Calculated properties

compound	symmetry	system	functional	remark	result	experimental value
Pt4AlGa3Ge4	No. 215	-2% uniaxial strain along [001]	CHGNet 0.3.0 (machine-learned potential)	-	volume 18 Å^3/atom	-
CaMg2Sb2	P-3m1	-	GGA-PBEsol	-	electron effective mass 0.29 mₑ	-
HgZnSn2Sb4	I-4	-	PET-OMAD-S (machine-learned potential)	-	volume 32 Å^3/atom	-
SrY2F8	C2/m	-1.5% uniaxial strain along [001]	HSE06	-	computed bandgap energy 9.4 eV	-
YFe2Si2	No. 139	-	GGA-PBEsol	-	bulk elastic modulus 154 GPa	-
YAuSTe	R-3m	-	rVV10	-	mass density 6.723 g/cm³; avg. NN distance r_NN 2.743 Å; unit cell dimension a 4.549 Å; length of lattice vector c 36.85 Å; mean distance d_avg of the 4 nearest atoms from the Y site 2.800 Å	-
VMoN	No. 129	-	r²SCAN+SOC	-	average DOS within approximately ±0.2 eV of the Fermi level 0.563 states/eV per atom	-
fluorite-type BaBr2	Fm-3m	-	DD-RSH-CAM+SOC	-	computed bandgap energy 7.3 eV	-
RbRhTe2	No. 166	-	GGA-PBEsol	-	minimum optical phonon frequency ω_min at the Γ point (imaginary modes negative) 63.04 cm-1	-
AgBiF4	No. 123	-	r²SCAN	without LO-TO splitting	top zone-centre optical mode 373 cm-1	-
N	No. 71	at 1.5 GPa	HSE06+D3(BJ)	-	computed min. direct gap 9.273 eV	N2 (Pa-3): optical gap 8.5 eV (film, 6 K, VUV absorption)
GaAl2PSb2	No. 156	+2.4% biaxial strain in the (0001) plane	r²SCAN	-	strain component in the direction normal to (0001) -1.140 %	-
SrThBr6	No. 148	-	r²SCAN	-	unit cell dimension a 7.207 Å; length of lattice vector c 20.28 Å; mass density 4.363 g/cm³; avg. NN distance r_NN 2.876 Å; shortest Th–X distance (X in the first shell) 2.849 Å; longest center-to-vertex distance in the Th coordination polyhedron 2.849 Å	-
V5MoSi2	No. 115	-	PET-MAD-S 1.6 (machine-learned potential)	-	bulk elastic modulus 202 GPa	-
RbTlI2O6	No. 6	-	HSE12s	-	volume 19 Å^3/atom	-
Cd5S3Se2	No. 119	+2% uniaxial strain along [001], other dimensions held	HSE06	-	computed min. direct gap 1.665 eV; E_strain 2.270 meV/atom; uniaxial tensile stress (negative in compression) 1.347 GPa	-
antifluorite Mg2Ge	-	-	LDA	without LO-TO splitting	top zone-centre optical mode 258 cm-1	-
ScLiSTe	R-3m	-	TASK	-	electron effective mass 2.09 mₑ	-
Ir6SiGe	No. 121	-	HSE06	-	polycrystalline longitudinal sound velocity 5.254 km/s; S-wave velocity of the polycrystalline material 2.730 km/s; Debye characteristic temperature from elastic data 379.2 K	-
BaMg4Ge3	No. 123	-	LDA	-	computed bandgap energy 0.0 eV	-
NaCl	-	-	r²SCAN	-	volume 22 Å^3/atom	volume 22.43 Å³/atom (diffraction)
Ni3Pd3In2Sn4	No. 44	-	PET-OMat-S (machine-learned potential)	-	volume 19 Å^3/atom	-
Ga3NAs2	P3m1	-	r²SCAN	-	mass density 5.492 g/cm³; avg. NN distance r_NN 2.203 Å; unit cell dimension a 3.757 Å; length of lattice vector c 9.227 Å; average distance from the Ga site to its first coordination shell 2.287 Å	-
LaSc2Ga3	No. 123	-	r²SCAN	without LO-TO splitting	top zone-centre optical mode 230 cm-1	-
Rb2BaMgSb2	No. 115	-	revTPSS	-	computed min. direct gap 0.961 eV	-
4H-SnS2	No. 186	+4.5% biaxial strain in the (0001) plane, other dimensions held	r²SCAN+D3(BJ)	-	E_strain 43.91 meV/atom; mean in-plane stress σ_∥ (positive = tensile) 6.229 GPa	-
LaInTe2	No. 38	-	PET-OMAD-S (machine-learned potential)	-	bulk elastic modulus 47 GPa	-
Pd5SiP	No. 123	-	PET-OMat-S (machine-learned potential)	without LO-TO splitting	top zone-centre optical mode 336 cm-1	-
Hf4AuGaN2	No. 187	-	PET-MAD-S 1.6 (machine-learned potential)	-	bulk elastic modulus 158 GPa	-
In2Bi2Se5	No. 164	-1.5% biaxial strain in the (0001) plane	LDA	-	volume 25 Å^3/atom	-
Pt3B	No. 182	-	GGA-PBEsol	-	E_form -0.2 eV per atom	-
MgScTiCSn	No. 47	+1.5% uniaxial strain along [010]	GGA-PBEsol	-	volume 17 Å^3/atom	-